First-principles data

hybrid DFT (HSE06) predicts that cubic YSr$_3$O (Pm-3m, no. 221) has a calculated band gap of 0.00 eV.
r2SCAN+SOC predicts that delafossite FeCuO$_2$ (R-3m, no. 166) has a net moment of 1.25 μB per atom. Measurements on it find a saturation moment per atom of 1.25 μB (delafossite, rhombohedral, powder, in a saturating field, 8 K, pulsed-field magnetization).
DFT (r2SCAN) gives Ag2PbCdCl6 (R3) a mean electron mass of 0.77 electron masses.
MS-B86bl gives tetragonal Cu$_2$SiO$_4$ (I-42d, no. 122) a net moment of 0.29 μB per atom.
EAM (force field) predicts that monoclinic NiCoZr$_2$ (P2$_1$/m, no. 11) (external pressure of 12 GPa) (remark: doubtful: it relaxed to a cell whose proportions differ from the given one's by over 8%) has a lowest optical phonon at the zone centre (negative if imaginary) of 55.02 cm⁻¹.
r2SCAN+D3(BJ)-ATM predicts that monoclinic NbInS$_4$ (P2/c, no. 13) has an energy of formation of -0.89 eV per atom.
HISS+SOC predicts that Sc2Nb2SnGe (Imma) has a density of states within about 0.4 eV of the Fermi level of 0.626 states/eV per atom.
TASK gives tetragonal HfSi$_3$C$_4$ (P-4m2, no. 115) (remark: doubtful) a hole mass (harmonic mean over directions) of 0.669 m_e.
DFT (r2SCAN) predicts that trigonal ZnS (P3m1, no. 156) ([0001]–[1-100] shear strain: +5.4%) has a lowest optical phonon at the zone centre (negative if imaginary) of 33.07 cm⁻¹, a mean electronic relative permittivity of 5.423 and a long-wavelength refractive index (mean over directions) of 2.329. When unstrained ZnS (phase not stated) is measured, the electronic permittivity is 5.07 (300 K). When unstrained ZnS (sphalerite, F-43m) is measured, the refractive index is 2.37 (at 589 nm, mineral).
DFT (LDA) gives rhombohedral ScTlF$_6$ (R-3, no. 148) (external pressure of 5 GPa) a calculated band gap of 3.64 eV.
DFT (r2SCAN) gives tetragonal GeNb$_2$SiSb$_2$ (P-4m2, no. 115) a resistivity from phonons at 300 K (in the basal plane) of 21.31 μΩ cm, a resistivity from phonons at 300 K (along c) of 30.84 μΩ cm, an electron-phonon coupling constant λ of 0.104 and an electrons' mean free path at 300 K of 20.09 nm.
hybrid DFT (HSE06) gives trigonal ordered TiS$_{1.25}$Te$_{0.75}$ (P3m1, no. 156) a density of states within about 0.4 eV of the Fermi level of 0.341 states/eV per atom.
OFR2 predicts that Si5C (I-4m2) (+2.25% biaxial strain in the (001) plane, other dimensions held) has a density of states within about 0.2 eV of the Fermi level of 0.032 states/eV per atom, an energy relative to the unstrained cell of 12.52 meV/atom and a mean in-plane stress, positive in tension of 5.424 GPa.
r2SCAN+D3(BJ) predicts that PbS2 (P63mc) has a density of 6.203 g/cm³, a mean distance to the nearest neighbour of 2.684 Å, a lattice constant a of 3.821 Å, a lattice constant c of 11.49 Å and a mean distance from Pb to its 6 nearest neighbours of 2.685 Å.
rVV10 gives Sn4S6TeSe (P1) a highest zone-centre vibration of the computed cell of 292.5 cm⁻¹.
DFT (r2SCAN) gives C54 TiSi2 (Fddd) (+2.4% uniaxial strain along [001]) a volume of 14.2 Å³ per atom. In experiments on unstrained TiSi2 (Fddd), the volume is 14.14 Å³/atom (diffraction).
optPBE-vdW predicts that orthorhombic CuRuMo$_4$W$_2$ (Pmmm, no. 47) has a density of states within about 0.2 eV of the Fermi level of 1.146 states/eV per atom.
r2SCAN+D3(BJ)-ATM predicts that Mg2H2O3 (P-3m1) (-2% uniaxial strain along [11-20]) has a volume of 8.3 Å³ per atom.
evGW0@r2SCAN predicts that KNaHgTe2 (I-4m2) has a calculated band gap of 1.00 eV.
PET-OMAD-S (machine-learned potential) gives trigonal InY$_3$Mg$_2$ (P-3m1, no. 164) (remark: without LO-TO splitting) a top optical phonon of 221 cm⁻¹.
mBEEF gives tetragonal ZnCdGeS$_4$ (I-4, no. 82) an energy of formation of -0.63 eV per atom.
LAK predicts that orthorhombic Ta$_2$Hf$_2$CN$_3$ (Pmmm, no. 47) (remark: doubtful: it includes the strain energy of another functional's geometry) has an energy of formation of -1.28 eV per atom.
DFT (PBEsol) gives trigonal BiMg$_2$CaAs (P3m1, no. 156) an energy of formation of -0.72 eV per atom.
PET-MAD-S 1.6 (machine-learned potential) predicts that orthorhombic In$_3$PAsBi (Imm2, no. 44) has a bulk modulus of 51 GPa.
DFT (r2SCAN) gives In2GaAl2N5 (I-4m2) a bulk modulus of 177 GPa.
PBEsol+SOC gives Sc2HfIr2 (P-3m1) a density of states within about 0.2 eV of the Fermi level of 0.631 states/eV per atom.
EAM (force field) gives cubic Pb$_3$Al (Pm-3m, no. 221) a volume of 27.4 Å³ per atom.
r2SCAN+D3(BJ) predicts that TiGeSi2O8 (Immm) (remark: without LO-TO splitting) has a top optical phonon of 918 cm⁻¹.
mBEEF gives rhombohedral Zn$_2$CdBe$_2$S$_5$ (R3m, no. 160) (external pressure of 12 GPa) a volume of 16.4 Å³ per atom.
BEEF-vdW gives cubic Ag$_6$Mg$_2$B (Fm-3m, no. 225) a calculated band gap of 0.00 eV.
r2SCAN+D3(BJ) predicts that rhombohedral In$_3$AlMg$_2$O$_8$ (R-3m, no. 166) has a hole mass (harmonic mean over directions) of 1.349 m_e.
LC-ωPBE predicts that In6NP2As3 (P3m1) (-1% biaxial strain in the (0001) plane) has a calculated smallest direct gap of 3.833 eV, an energy relative to the unstrained cell of 2.489 meV/atom and a mean in-plane stress, positive in tension of -1.680 GPa.